Calculated properties

LiAsF₆ (R3̄, #148), under uniaxial strain of -2% in the [112̄0] direction | PBE0@PBE | calculated electronic band gap 8.38 eV
CrHf₃C₂N₂ (P4mm, #99) | GGA-PBE | cell volume per atom 11.6 Å^3/atom
Mg₄Te₃S (Cm, #8) | r²SCAN+rVV10 | electron effective mass 0.29 m₀
TaMoRe2 (P2/m) | r2SCAN meta-GGA (remark: doubtful: it includes the strain energy of another functional's geometry) | enthalpy of formation -0.10 eV/atom
InAlPAs (R3m), +3% biaxial strain in the (0001) plane, other dimensions held | HSE06@PBE | calculated direct band gap 1.269 eV
TiZrHf₃N₅ (Imm2, #44) | r2SCAN meta-GGA (remark: doubtful: it includes the strain energy of another functional's geometry) | enthalpy of formation -1.98 eV/atom
CoRh (R3̄m, #166), under uniaxial strain of +1% in the [11̄00] direction | CHGNet 0.3.0 (machine-learned potential) | cell volume per atom 12.7 Å^3/atom
TaOTe (Pmn21), at 5 GPa | WC | D(E) averaged from about 0.2 eV below to about 0.2 eV above E_F 0.579 states/eV per atom
YScTa2O8 (P2) | GGA-PBE (remark: doubtful: it includes the strain energy of another functional's geometry) | enthalpy of formation -3.37 eV/atom
simple cubic Ge | PET-OMAD-S (machine-learned potential) | frequency of the highest optical mode at Γ in the computed cell 147.9 1/cm
NiCoLa₂O₆ (R3̄, #148) | PBE+U | lattice constant a 5.543 Å | unit-cell parameter c 13.16 Å
alpha-cristobalite SiO₂ | rigid-ion Morse (force field) | cell volume per atom 13.3 Å^3/atom; vs experiment: volume 14.36 Å³/atom (301 K, diffraction)
NbTaP₂ (Imm2, #44), +2.25% [010] uniaxial strain, lateral dimensions fixed | PET-MAD-S 1.6 (machine-learned potential) | E(ε) − E(0) 7.564 meV per atom | σ_uniaxial (tensile > 0) 6.652 GPa
LuRbSe₂ (R3̄m, #166), under uniaxial strain of +1.5% in the [0001] direction | GGA-PBE | average transverse strain -0.312 %
TaScO₄ (Pc, #7), (010) biaxial strain, ε = +1% | r2SCAN meta-GGA | distance from Sc to its farthest first-shell neighbor 2.298 Å | lattice strain Δd/d_0 of the (010) planes -0.685 %
1T-HfS₂, (0001) biaxial strain, ε = +0.8% | PBE+D3(BJ) | lattice constant a 3.627 Å | unit-cell parameter c 5.738 Å | mass density 6.163 g cm⁻³ | mean nearest-neighbour (NN) spacing 2.542 Å | minimum first-shell coordination distance d_min of Hf 2.542 Å | distance from Hf to its farthest first-shell neighbor 2.542 Å; vs experiment: unstrained HfS2 (CdI2 type, P-3m1): a = 3.632 Å; unstrained HfS2 (P-3m1): density 6.03 g/cm³
NbHf₂N₃ (I4/mmm, #139), under uniaxial strain of +2.4% in the [001] direction | WC | D(E) averaged from about 0.2 eV below to about 0.2 eV above E_F 0.302 states/eV per atom
AlLaGe (I4₁md, #109), under uniaxial strain of +0.75% in the [110] direction | GGA-PBEsol | D(E) averaged from about 0.2 eV below to about 0.2 eV above E_F 0.233 states/eV per atom
Pt (Fm3̄m, #225) | GGA-PBE | G_Hill 54.78 GPa | modulus of elasticity (Hill average) 153.1 GPa | ν_H 0.398 | polycrystalline P-wave velocity 3.943 km s⁻¹ | aggregate shear-wave velocity V_S 1.625 km s⁻¹ | θ_D from elastic constants 219.0 K; vs experiment: shear modulus 64.1 GPa, Young's modulus 167 GPa (polycrystal, drawn), Poisson's ratio 0.38 (fcc), longitudinal speed of sound 4080 m/s (fcc, 293 K), transverse speed of sound 1730 m/s (293 K), Debye temperature 230 K (fcc)
InNi₂Au₂ (P3m1, #156) | PET-OMat-S (machine-learned potential) | enthalpy of formation 0.18 eV/atom
SnSe (P6₃/mmc, #194) | RPBE (remark: doubtful: it includes the strain energy of another functional's geometry) | energy relative to the Pnma phase 61.44 meV per atom
Co₅Cr₄Na₃O₁₆ (P1, #1) | PBE+U | enthalpy of formation -1.75 eV/atom
cubic AlAs, (001) biaxial strain, ε = -1% | GW (G₀W₀@PBE) | calculated direct band gap 2.529 eV; vs experiment: unstrained AlAs (zinc blende, F-43m): smallest direct gap 3.03 eV (300 K)
GeSi9 (Cm), +1% uniaxial strain along [010] | GFN1-xTB (tight binding) | electron effective mass 0.37 m₀
GeSiO₄ (Cmmm, #65), +1.5% [100] uniaxial strain, lateral dimensions fixed | rigid-ion Morse (force field) | E(ε) − E(0) 2.744 meV per atom | σ_uniaxial (tensile > 0) 6.439 GPa
stannite Cu2CdSnSe4 (I-42m), -0.8% biaxial strain in the (001) plane | GGA-PBEsol | lattice constant a 5.758 Å | unit-cell parameter c 11.52 Å | mass density 5.862 g cm⁻³ | mean nearest-neighbour (NN) spacing 2.443 Å | minimum first-shell coordination distance d_min of Cu 2.387 Å | distance from Cu to its farthest first-shell neighbor 2.387 Å; vs experiment: unstrained Cu2CdSnSe4 (I-42m): a = 5.834, c = 11.404 Å (experimental column); unstrained Cu2CdSnSe4 (tetragonal, I-42m): density 5.78 g/cm³ (calculated from lattice parameters, X-ray)
NiAgSbBr (R3m, #160), external pressure of 4.5 GPa | PW91 | cell volume per atom 21.0 Å^3/atom
ZrTi2N3 (Cmcm) | PET-OMat-S (machine-learned potential) | aggregate shear-wave velocity V_S 4.743 km s⁻¹ | θ_D from elastic constants 715.9 K
MoVTe4 (P-6m2) | r2SCAN meta-GGA (remark: doubtful: it includes the strain energy of another functional's geometry) | enthalpy of formation -0.34 eV/atom
Cr₂LiNaF₈ (Immm, #71), (100) biaxial strain, ε = +0.8% | revPBE (remark: doubtful: it includes the strain energy of another functional's geometry) | E(ε) − E(0) -2.382 meV per atom
MnP-type NiSi (Pnma, #62), (001) biaxial strain, ε = -2.4% | rSCAN | calculated electronic band gap 0.00 eV; vs experiment: unstrained NiSi (Pnma): band gap 0 eV (metallic, no gap)
NbW3O8 (Cmmm), +4.5% uniaxial strain along [001] | GGA-PBEsol | unit-cell parameter c 5.758 Å